{"compound": "Heusler LuNi2Sn", "space_group": "Fm-3m", "method": "r2SCAN", "density [g/cm³]": 10.70, "energy above competing phases [meV/atom]": 33, "cohesive energy [eV/atom]": 4.70, "states at Fermi level [per eV per atom]": 0.59}
{"compound": "cubic CaHg2", "space_group": "Fd-3m, no. 227", "system": "non-spin-polarized", "experiment": "CaHg2 (phase not stated): formation enthalpy -169 kJ/mol, or -0.584 eV/atom (298 K, Knudsen effusion mass spectrometry)", "method": "r2SCAN", "formation energy [eV per atom]": -0.36}
{"compound": "orthorhombic RbInH2", "space_group": "Cmcm, no. 63", "method": "GW (G0W0 from r2SCAN)", "calculated band gap [eV]": 1.95}
{"compound": "monoclinic K2PbO2", "space_group": "Cm, no. 8", "method": "r2SCAN", "volume [Å³ per atom]": 22.6}
{"compound": "cubic K4BaU3O12", "space_group": "Im-3m, no. 229", "experiment": "volume 16.59 Å³/atom (diffraction)", "method": "r2SCAN", "volume [Å³ per atom]": 17.2}
{"compound": "LaRhIn5", "space_group": "P4/mmm", "method": "r2SCAN", "shear modulus [GPa]": 41, "Young's modulus [GPa]": 104}
{"compound": "orthorhombic CsLiWBr6", "space_group": "Pmmm, no. 47", "method": "r2SCAN+rVV10", "volume [Å³ per atom]": 33.3}
{"compound": "tetragonal Ca2Au2Pb", "space_group": "P4/mbm, no. 127", "method": "r2SCAN", "formation energy [eV per atom]": -0.77}
{"compound": "orthorhombic TiGaGe", "space_group": "Cmcm, no. 63", "method": "r2SCAN", "magnetic moment [μB per atom]": 0.00}
{"compound": "trigonal Rb2BaHfSi2O8", "space_group": "P-3m1, no. 164", "method": "r2SCAN", "density [g/cm³]": 5.38, "energy above competing phases [meV/atom]": 57, "cohesive energy [eV/atom]": 6.02}
{"compound": "monoclinic Cu2IO6", "space_group": "C2/m, no. 12", "method": "r2SCAN+rVV10", "formation energy [eV per atom]": -0.40}
{"compound": "rhombohedral Fe4Ni", "space_group": "R-3m, no. 166", "experiment": "Fe0.8Ni0.2 (alloy): saturation moment per atom 2.22 μB", "method": "r2SCAN", "largest atomic moment [μB]": 2.98, "magnetisation [T]": 2.42, "size of the spin polarisation at Fermi level [%]": 55, "lead of parallel spins over the best other order [meV per magnetic atom]": 138}